Calculated properties

| Formula | Space group | System | Method | Polycrystalline P-wave velocity [km/s] | v$_{t}$ (polycrystal) [km/s] | Debye temperature from elastic wave velocities [K] | observed |
|---|---|---|---|---|---|---|---|
| beta-LiPb | - | - | PET-OMAD-S (machine-learned potential) | 2.492 | 1.258 | 150.8 | - |
| B2 TiRu | Pm$\bar{3}$m | - | PET-OMAD-S (machine-learned potential) | 6.259 | 3.429 | 471.1 | - |
| BaS$_{3}$ | P$\bar{4}$2$_{1}$m | under biaxial strain of -2% in the (110) plane | GGA-PBEsol | 4.526 | 2.616 | 303.8 | - |
| Mo$_{3}$Ag | Pm$\bar{3}$m | - | MACE-MPA-0 (machine-learned potential) | 5.466 | 2.215 | 296.7 | - |
| L12 ScAl$_{3}$ | Pm$\bar{3}$m | - | PET-OMat-S (machine-learned potential) | 7.367 | 4.472 | 568.9 | - |
| Al4As3N | P-43m | - | GGA-PBEsol | 6.314 | 3.472 | 432.3 | - |
| B20 CoSi | P213 | - | GGA-PBEsol | 7.763 | 4.323 | 653.4 | Debye temperature = 625 K (single crystal, from elastic constants, from measured low-temperature elastic constants) |
| fcc Cu | - | P = 1.5 GPa | PET-OMAD-S (machine-learned potential) | 4.948 | 2.389 | 357.3 | Cu (Fm-3m) at ambient pressure: longitudinal speed of sound = 4759 m/s, or 4.759 km/s (293 K); Cu (fcc, Fm-3m) at ambient pressure: transverse speed of sound = 2300 m/s, or 2.3 km/s, Debye temperature = 344 K (0 K, from elastic constants) |
| YSeH | P-6m2 | +1.6% uniaxial strain along [11-20] | GGA-PBEsol | 5.553 | 3.443 | 447.1 | - |
| zinc-blende GaAs | F$\bar{4}$3m | under biaxial strain of -1.2% in the (001) plane | GGA-PBEsol | 4.952 | 2.846 | 334.0 | unstrained GaAs (F-43m): longitudinal speed of sound = 5.09 km/s (298 K), transverse speed of sound = 3.35 km/s (single crystal, 300 K, piezoelectrically active shear mode); unstrained GaAs (zinc blende, F-43m): Debye temperature = 360 K (calorimetric) |
| AuCu3-type YSn$_{3}$ | Pm$\bar{3}$m | - | PET-OMAD-S (machine-learned potential) | 3.134 | 1.111 | 128.4 | Debye temperature = 210 K (calorimetric) |
| rock-salt LaAs | Fm$\bar{3}$m | - | r²SCAN | 4.641 | 2.714 | 288.9 | - |
| periclase (MgO) | - | shear strain of +6.75% between the [001] and [110] directions | GGA-PBEsol | 9.503 | 5.882 | 916.4 | unstrained MgO (Fm-3m): transverse speed of sound = 6.04 km/s (isotropic average); unstrained MgO (periclase, Fm-3m): Debye temperature = 936 K (from elastic constants, from room-temperature mean sound velocity); unstrained MgO (rock salt, Fm-3m): longitudinal speed of sound = 9.707 km/s (300 K, Hill average from single-crystal constants, ultrasonic pulse) |
| CsCl-type CoAl | - | P = 6 GPa | PET-OMAD-S (machine-learned potential) | 7.568 | 4.395 | 655.0 | CoAl (Pm-3m) at ambient pressure: Debye temperature = 630 K (calorimetric, adiabatic low-temperature calorimetry) |
| L12 HfAl$_{3}$ | Pm$\bar{3}$m | - | GGA-PBEsol | 5.595 | 3.260 | 421.4 | - |
| HfZrNi$_{4}$Si$_{4}$ | Cmmm | - | GGA-PBEsol | 6.315 | 3.388 | 475.1 | - |